| crystal | space group | case | functional | remark | result | expt. |
|---|---|---|---|---|---|---|
| Sr3Ga2Cu2O5Se2 | I4/mmm | +1% uniaxial strain along [100], other dimensions held | DFT-r2SCAN | - | mean distance to the nearest neighbour 2.242 Å; shortest distance from Se to its first shell of neighbours 2.494 Å; longest distance from Se to its first shell of neighbours 2.501 Å | - |
| NbTi2SiC4 | P3m1 | - | DFT-r2SCAN | - | density of states within about 0.2 eV of the Fermi level 0.437 states/eV per atom | - |
| RbYbS2 | P63/mmc | - | DFT-HSE06 | - | bulk modulus 48 GPa | - |
| K2HgSiTe4 | I-42m | +1.5% uniaxial deformation along [001] | DFT-HSE06 | doubtful | hole mass (harmonic mean over directions) 0.777 m_e | - |
| C20H18 | C2 | +3.6% biaxial strain parallel to (001), zero out-of-plane strain | HSE06+D3 | - | theoretical band gap 4.05 eV | - |
| U2RuGa8 | P4/mmm | +0.8% uniaxial deformation along [001] | DFT-HSE06 | not the ground state; doubtful | volume 18.9 Å³ per atom | unstrained U2RuGa8 (P4/mmm): volume = 18.53 Å³/atom (diffraction) |
| Np2Rh2Sn | P4/mbm | +1% uniaxial deformation along [001] | DFT-PBEsol | - | mean transverse strain -0.406 % | - |
| wurtzite GaAs | - | under +5.4% shear between [0001] and [1-100] | DFT-HSE06 | - | theoretical band gap 1.20 eV | unstrained GaAs (sphalerite, F-43m): band gap = 1.43 eV (at Γ) |
| ScAlO3 | R-3c | - | DFT-PBEsol | - | volume 9.4 Å³ per atom | ScAlO3 (Pnma): volume = 9.30 Å³/atom (283 K, diffraction) |
| Ag2InAsS4 | Ama2 | - | DFT-PBEsol | - | hole mass (harmonic mean over directions) 0.564 m_e | - |
| Li5PSe | P4/mmm | - | DFT-PBEsol | - | lowest optical phonon at the zone centre (negative if imaginary) 128.5 cm⁻¹; mean electronic relative permittivity 6.171; long-wavelength refractive index (mean over directions) 2.484; birefringence (extraordinary less ordinary index) 0.003 | - |
| C2H6N10O2 | P-1 | +1% biaxial strain in the (001) plane | TASK | doubtful | hole mass (harmonic mean over directions) 5.809 m_e | - |
| La3CuHfS7 | P63 | - | DFT-r2SCAN | doubtful: it relaxed to a cell whose proportions differ from the given one's by over 8% | elastic Debye temperature 221.1 K | - |
| Mg4Pt2PdAu | R-3m | - | DFT-PBEsol | - | density of states within about 0.2 eV of the Fermi level 0.331 states/eV per atom; elastic constant C11 185.7 GPa; elastic constant C12 92.72 GPa; elastic constant C13 65.56 GPa; elastic constant C33 212.2 GPa; elastic constant C44 20.71 GPa | - |
| C8H14O4 | P1 | at 2 GPa | HSE06+BSE | - | binding energy of the lowest direct exciton 3.796 eV; energy of the lowest bright exciton 5.928 eV; refractive index at 589 nm with excitons 1.705 | - |
| Cu5Ge | C2/m | biaxial ε∥ = -3.6%, (100) plane | DFT-r2SCAN | - | volume 11.7 Å³ per atom | - |
| C12H8AuN5O3 | C2 | - | DFT-PBEsol | doubtful: it includes the strain energy of another functional's geometry | energy of formation 0.02 eV per atom | - |
| C12H12N2Te2 | P-1 | P = 2 GPa | HSE06+D3(BJ) | - | theoretical band gap 1.94 eV | - |
| Ti7Bi | I4/mmm | biaxial ε∥ = -3%, (110) plane | DFT-r2SCAN | - | density of states within about 0.2 eV of the Fermi level 1.193 states/eV per atom; energy relative to the unstrained cell 28.70 meV/atom; mean in-plane stress, positive in tension -8.121 GPa | - |
| Sr2CoPt3Si4 | P-4m2 | - | PET-OMat-S (machine-learned potential) | without LO-TO splitting | top optical phonon 332 cm⁻¹ | - |
| RuCo3NiAg3 | P1 | P1 order with 43% unlike pairs | DFT-PBEsol | - | net moment 0.75 μB per atom | - |
| Cd4HgSTe4 | R3m | - | PET-OMAD-S (machine-learned potential) | - | volume 32.3 Å³ per atom | - |
| In4Pd2GaAl | P-6m2 | - | PBEsol+DMFT | - | theoretical band gap 0.00 eV | - |
| Al4PAsBiSb | Pm | - | DFT-r2SCAN | - | mean distance from the Al site to its 4 nearest neighbours 2.565 Å | - |
| C2N2Te3 | Pnma | P = 2 GPa | GW (G₀W₀@r2SCAN) | - | theoretical band gap 2.74 eV | - |
| CoPd3 | R-3m | P = 5 GPa | OFR2 | - | net moment 0.72 μB per atom | CoPd3 (phase not stated) at ambient pressure: saturation moment per atom = 0.84 μB |
| Ti5Co6Cu | Immm | - | EAM (force field) | doubtful: it relaxed to a cell whose proportions differ from the given one's by over 8% | bulk modulus 141 GPa | - |
| MnCu4Al5 | P4/mmm | -2.25% biaxial strain in the (100) plane, other dimensions held | DFT-PBEsol | - | net moment 0.10 μB per atom | - |
| Ga3Al2As5 | I-4m2 | biaxial ε∥ = +2%, (001) plane | DFT-HSE06 | doubtful: the k-mesh, or the interpolation on it, may be too coarse | theoretical smallest direct gap 1.510 eV | Al0.40Ga0.60As (alloy, F-43m): band gap = 1.92 eV (film, 296 K, band-edge photoluminescence peak energy, composition by AES) |
| Re2SnS6 | P3m1 | - | rev-vdW-DF2 | - | energy of formation -0.29 eV per atom | - |
| HfMo3Se2Te6 | P3m1 | -2.4% uniaxial deformation along [0001] | rev-vdW-DF2 | - | theoretical band gap 0.00 eV | - |
| RbTlCu2H4 | F-43m | lattice parameters set to RbKCu2H4 values | DFT-HSE06 | - | mean distance to the nearest neighbour 2.063 Å; mean distance from the Tl site to its 20 nearest neighbours 3.272 Å | - |